{"formula": "svyatoslavite (CaAl2Si2O8)", "xc": "DFT-r2SCAN", "calculated Eg^dir [eV]": 5.48}
{"formula": "Cs3NaNp2Te6", "sg": "C2/m", "xc": "DFT-HSE06", "calculated Eg^dir [eV]": 1.66}
{"formula": "MgCo4O8", "sg": "C2, No. 5", "xc": "DFT-HSE06", "calculated Eg^dir [eV]": 2.61}
{"formula": "CsKPbCl4", "sg": "I4mm, No. 107", "xc": "r2SCAN+rVV10", "calculated Eg^dir [eV]": 3.05, "calculated fundamental gap including spin–orbit effects [eV]": 2.14}
{"formula": "C14H14F6N2O6S2", "sg": "P-1, No. 2", "xc": "DFT-HSE06", "calculated Eg^dir [eV]": 4.01, "calculated fundamental gap including spin–orbit effects [eV]": 3.99}
{"formula": "Cs2KBi2Cl9", "sg": "P321, No. 150", "xc": "DFT-HSE06", "calculated Eg^dir [eV]": 4.10, "calculated fundamental gap including spin–orbit effects [eV]": 2.95, "calculated direct gap Eg,dir with spin-orbit coupling included [eV]": 3.10}
{"formula": "LaNbO4", "sg": "P2/c, No. 13", "xc": "DFT-HSE06", "calculated Eg^dir [eV]": 5.23, "calculated fundamental gap including spin–orbit effects [eV]": 4.94, "expt.": "LaNbO4 (C2/c): optical gap 4.35 eV (from a fit that allows for excitons, at an unstated temperature, by diffuse reflectance, on a powder); LaNbO4 (monoclinic fergusonite, C2/c): band gap 4.35 eV (powder, UV-vis diffuse reflectance)"}
{"formula": "Tl4SiSe4", "sg": "C2/c, No. 15", "xc": "DFT-HSE06", "calculated Eg^dir [eV]": 1.97, "calculated fundamental gap including spin–orbit effects [eV]": 1.53, "calculated direct gap Eg,dir with spin-orbit coupling included [eV]": 1.75, "expt.": "Tl4SiSe4 (phase not stated): band gap 1.7 eV"}